First-principles data

Q: What does PBEsol+DMFT give for orthorhombic OsNi₄ (Immm)?
A: The largest lasting moment of a d shell in the paramagnet is 0.193 μB, the largest instantaneous moment of a d shell is 1.050 μB and the mass enhancement of the quasiparticles is 1.600.

Task: estimate the r2SCAN meta-GGA result for AcMnTeO6 (P-31c).
Answer: magnetic moment 0.4 μB/atom

Q: What does rVV10 give for BaSrTl4Se4 (P2/m)?
A: The calculated smallest direct gap is 1.309 eV.

Q: What does evGW0@r2SCAN give for triclinic C₈H₂₆Al₂N₄ (P-1)?
A: The calculated band gap is 6.4 eV.

Q: What does HSE06 hybrid DFT give for monoclinic GaAlBAs₂P (P2₁)?
A: The volume is 19 Å³/atom.

Q: What does DFT (PBEsol) give for cubic AgTlVF₆ (F-43m) (-3% biaxial strain parallel to (111))?
A: The magnetic moment is 0.1 μB/atom.

Task: estimate the vdW-DF3-opt1 result for tetragonal AgLi₂PSe₄ (I-42m).
Answer: calculated band gap 1.2 eV

Task: estimate the vdW-DF3-opt1 result for trigonal MgCu₃S₃Te (P3m1).
Answer: density of states within about 0.4 eV of the Fermi level 0.650 states/eV per atom

Task: estimate the mBJ result for monoclinic HfO₂.
Answer: electron effective mass 1.40 m_e

Q: What does HLE16 give for trigonal ordered In₀.₅Sc₀.₅N (P-3m1) (constrained to the GaScN₂ lattice) (remark: doubtful)?
A: The hole mass (harmonic mean over directions) is 1.091 m_e.

Task: estimate the DFT (PBEsol) result for tetragonal PtCoGeSi (P4mm).
Answer: elastic constant C13 162.6 GPa, elastic constant C33 303.6 GPa, elastic constant C44 93.59 GPa and Poisson's ratio (Hill average) 0.385

Task: estimate the MACE-MPA-0 (machine-learned potential) result for tetragonal Mn₇CuO₈ (P4/mmm) (remark: not the ground state; without LO-TO splitting).
Answer: highest zone-center phonon 360 cm-1

Task: estimate the r2SCAN meta-GGA result for tetragonal U₂PtC₂ (I4/mmm) (remark: doubtful; without LO-TO splitting).
Answer: highest zone-center phonon 626 cm-1

Task: estimate the PBEsol+DMFT result for orthorhombic Co₂Ag₃Cu₃ (Amm2) (shear strain of +3% between the [010] and [001] directions).
Answer: largest lasting moment of a d shell in the paramagnet 1.321 μB, largest instantaneous moment of a d shell 1.720 μB and mass enhancement of the quasiparticles 3.679

Task: estimate the r2SCAN meta-GGA result for trigonal UCu₂P₂ (P-3m1) (+0.75% biaxial strain parallel to (10-10)).
Answer: magnetic moment 0.4 μB/atom

Q: What does HSE06+D3 give for orthorhombic AgSbS₂ (Pnma)?
A: The calculated smallest direct gap is 2.079 eV and the median energy of the optical transitions is 4.827 eV.
Experimentally, AgSbS2 (miargyrite, monoclinic, Cc) has a band gap of 1.72 eV (powder, diffuse reflectance spectroscopy).

Q: What does r2SCAN meta-GGA give for monoclinic AgCu₂Ru₅ (Cm)?
A: The mean distance from the Ru site to its first shell of neighbours is 2.704 Å.

Q: What does HISS give for GaIn3AlN5 (R3m) (-2.25% uniaxial strain along [11-20], other dimensions held)?
A: The calculated smallest direct gap is 1.833 eV.

Task: estimate the r2SCAN meta-GGA result for tetragonal Ga₅N₄P (I-4m2) (constrained to the Al₅N₄P lattice).
Answer: density of states within about 0.2 eV of the Fermi level 0.026 states/eV per atom

Q: What does r2SCAN meta-GGA give for hexagonal HfPtSi (P-62m) (constrained to the TiPtSi lattice)?
A: The elastic constant C44 is 151.2 GPa, the Poisson's ratio (Hill average) is 0.309, the longitudinal speed of sound in a polycrystal is 5.506 km/s, the transverse speed of sound in a polycrystal is 2.897 km/s and the elastic Debye temperature is 392.5 K.

Q: What does DFT (PBEsol) give for monoclinic K₂CeAg₂S₄ (C2/m) ([001] axis strained by -4.5%, remaining dimensions unchanged)?
A: The calculated band gap is 0.4 eV.

Q: What does r2SCAN meta-GGA give for monoclinic La₄SnPbO₁₀ (P2/m)?
A: The volume is 14 Å³/atom.

Task: estimate the PBE0@PBE result for tetragonal MgPb₅O₆ (P4mm) (P = 3 GPa).
Answer: calculated smallest direct gap 3.491 eV

Task: estimate the optB88-vdW result for a two-dimensional (2D) nanosheet of Tl₂O.
Answer: ionization potential 4.8 eV

Q: What does PET-OMat-S (machine-learned potential) give for Hf2Zr2NbN5 (R-3m)?
A: The bulk modulus is 248 GPa.

Q: What does r2SCAN meta-GGA give for orthorhombic SrAg₂GeS₄ (Pmn2₁) (+3% biaxial strain parallel to (100))?
A: The volume is 25 Å³/atom.

Q: What does HSE06 hybrid DFT give for tetragonal HfFe₂Pd₉ (P4/mmm) (+2% biaxial strain parallel to (110), zero out-of-plane strain)?
A: The magnetic moment is 0.8 μB/atom.

Task: estimate the DFT (PBEsol) result for trigonal Ti₃NbAl₂N₂ (P3m1).
Answer: volume 13 Å³/atom

Task: estimate the r2SCAN meta-GGA result for rhombohedral LaCaPS (R-3m).
Answer: formation energy -1.9 eV/atom

Task: estimate the DFT-LDA result for orthorhombic CsPbIBr₂ (Cmc2₁) (remark: doubtful: it includes the strain energy of another functional's geometry).
Answer: formation energy -1.4 eV/atom

Q: What does mBJ give for orthorhombic Pb₃SnS₂Se₂ (Pmm2) (remark: doubtful)?
A: The hole mass (harmonic mean over directions) is 0.137 m_e.

Task: estimate the HSE06 hybrid DFT result for monoclinic ordered Sn₁.₅Si₁.₅N₄ (C2) (uniaxial [001] strain of +1.5%).
Answer: volume 12 Å³/atom